According to DFT-PBE, tetragonal Ba2VNbO6 (P4/mmm) (+1.5% [001] uniaxial strain) has a calculated energy gap of 0.00 eV.
At the WC level, LaAlO3 (I4/mcm) shows a calculated lowest direct band-gap energy E_dir of 3.581 eV. When LaAlO3 (R-3c) is measured, the band gap is 5.6 eV (single crystal, optical measurement).
At the WC level, tetragonal FeBr2 (P4_2/mnm) (remark: not the ground state) shows a density of states within about 0.2 eV of the Fermi energy of 1.408 states/eV per atom, a spin polarisation in the vicinity of the Fermi level of -100 % and a maximum atom-resolved spin moment of 3.338 μB. Experimentally, FeBr2 (hexagonal, P-3m1) has an ordered moment of 4.4 μB (for Fe, neutron diffraction).
According to DFT-PBEsol, trigonal Si3Ge2Sn (P3m1) ((0001) biaxial strain, ε = +1.2%) has an out-of-plane strain ε⊥ for the (0001) orientation of -0.520 %.